Calculated properties

compound & symmetry & system & method & remark & result & lab value \\
\hline
Al2CuO4 spinel & - & - & HSE06+D3 & - & heat of formation -2.45 eV atom⁻¹ & formation enthalpy -1823 kJ/mol, or -2.6984 eV/atom (298 K) \\
ferroelectric LiTaO3 & R3c & - & PBE & - & heat of formation -2.71 eV atom⁻¹ & formation enthalpy -1416 kJ/mol (rhombohedral, powder, 298 K, oxide melt solution calorimetry with thermochemical cycle) \\
iseite (Mn2Mo3O8) & - & - & PBE & - & lattice constant a 5.822 angstrom; c-axis length 10.261 angstrom & a = 5.795 Å (Zn2Mo3O8 type, hexagonal) \\
Cr2O12S3 & R-3 & - & r²SCAN+D4 & - & heat of formation -1.77 eV atom⁻¹ & formation enthalpy -1.775 eV/atom (298 K) \\
BiO12Pb3V3 & Cc & - & vdW-DF3-opt2 & - & computed E_g^dir 2.69 eV & - \\
C14 LaOs2 & - & - & r²SCAN0 & - & total magnetic moment per atom 0.00 Bohr magnetons per atom & - \\
α-La2S3 & - & - & PBE+D3 & - & v_L 4.93 km/s; shear wave velocity 2.68 km/s; Debye temp. 307 K & Debye temperature 317 K (α) \\
tenorite (CuO) & - & - & r²SCAN+rVV10 & - & heat of formation -0.79 eV atom⁻¹ & formation enthalpy -155.2 kJ/mol (monoclinic, 298 K) \\
titanite-type CaO5Si2 & - & - & PBEsol & - & atomic volume 10.1 Å^3/atom & volume 10.00 Å³/atom (diffraction) \\
half-Heusler NiSnZr & F-43m & - & rev-vdW-DF2 & - & modulus of elasticity in shear (isotropic) 74.9 GPa; isotropic Young's modulus 188 GPa; isotropic transverse contraction ratio 0.255; c11 243 GPa; c12 70.0 GPa; c13 70.0 GPa & shear modulus 85 GPa (half-Heusler, isotropic polycrystal, printed as c44, RUS), Young's modulus 187.7 GPa (half-Heusler, polycrystal, RUS), Poisson's ratio 0.249 (half-Heusler, polycrystal, hot-pressed) \\
EuGeKS4 & P2_1 & based on the r²SCAN-rVV10 crystal structure & HISS & - & computed E_gap 1.64 eV & band gap 1.71 eV \\
CsLu7Se11 & Cmce & - & r²SCAN+D3 & - & lattice constant a 15.812 angstrom; b 13.810 angstrom; c-axis length 19.448 angstrom & a = 15.849, b = 13.858, c = 19.509 Å (293 K, diffraction, on the paper's own axes) \\
BaO8SeV2 & Pnma & - & RPBE & it relaxed far from the starting structure & lattice constant a 13.705 angstrom; b 5.458 angstrom; c-axis length 11.506 angstrom & a = 13.929, b = 5.379, c = 8.985 Å (296 K, diffraction, on the paper's own axes) \\
ClNa3O4W & P4/nmm & - & r²SCAN+rVV10 & - & heat of formation -2.30 eV atom⁻¹ & - \\
cubic Laves phase GdRh2 & - & - & HSE06+D3 & - & heat of formation -0.86 eV atom⁻¹ & formation enthalpy -196 kJ/mol (give or take 0.017, by direct synthesis calorimetry) \\
ZrSiO4 & I41/amd & - & BLYP & - & static ε_r 13.9 & static permittivity 12 (tetragonal) \\
Cs2Ge3Te8Zn & P2_12_12_1 & - & optB86b-vdW & - & heat of formation -0.40 eV atom⁻¹ & - \\
AlNTi2 MAX phase & - & - & r²SCAN & - & modulus of elasticity in shear (isotropic) 130 GPa; isotropic Young's modulus 310 GPa; isotropic transverse contraction ratio 0.192; c11 339 GPa; c12 72.0 GPa; c13 93.8 GPa & shear modulus 112 GPa (ultrasonic pulse echo), Young's modulus 285 GPa (211 MAX phase), Poisson's ratio 0.18 (MAX phase, hexagonal) \\
rock-salt AsDy & - & - & AM05 & - & atomic volume 23.5 Å^3/atom & volume 24.14 Å³/atom (diffraction) \\
B1 CsF & - & r2SCAN-optimized structure & AFQMC & in a supercell of 8 atoms, carried to the infinite crystal by the RPA & atomic volume 26.3 Å^3/atom & volume 27.11 Å³/atom (diffraction) \\
alpha-MoSi2 & I4/mmm & - & r²SCAN & - & compression modulus 220 GPa & bulk modulus 193.5 GPa (tetragonal, about 96% dense, 6.041 g/cc) \\
B3 BeTe & - & - & OFR2 & - & c33 97.9 GPa; c44 49.4 GPa; c66 49.4 GPa & - \\
tetragonal scheelite BiO4V & I4_1/a & - & optB88-vdW & - & heat of formation -2.19 eV atom⁻¹ & - \\
rock-salt SrTe & - & - & r²SCAN+rVV10, at 300 K with vibrations & - & atomic volume 37.5 Å^3/atom & - \\